First-principles data

| Formula | Symmetry | expt. | Method | Volume per atom [Å^3/atom] |
|---|---|---|---|---|
| europium oxyhydroxide | R3m, no. 160 | - | r2SCAN+rVV10 | 13 |
| CrB3O6 | Ibam, no. 72 | - | DFT-PBE | 8 |
| cesium dihydrogen arsenate | Fdd2, no. 43 | volume = 15.72 Å³/atom (diffraction) | DFT (r2SCAN) | 16 |
| GaAl2CrO6 | Cmc21, no. 36 | - | r2SCAN+U | 10 |
| Cs3Pd6Se8 | Amm2 | - | DFT (r2SCAN) | 31 |
| Pb(OH)2 | P31m | - | r2SCAN+rVV10 | 12 |
| Fe3CrO6 | C2, no. 5 | - | r2SCAN+U | 11 |
| copper(I) vanadate | C2/c, no. 15 | - | DFT (r2SCAN) | 11 |
| IrS2 | P-3m1 | IrS2 (Pnma): volume = 16.54 Å³/atom (diffraction) | DFT (r2SCAN) | 18 |
| TiVClF5 | P1, no. 1 | - | r2SCAN+U | 14 |
| CsRbSnI6 | P4212, no. 90 | - | r2SCAN+rVV10 | 43 |
| Rb2BaP2O7 | R-3m, no. 166 | - | hybrid DFT (HSE06) | 19 |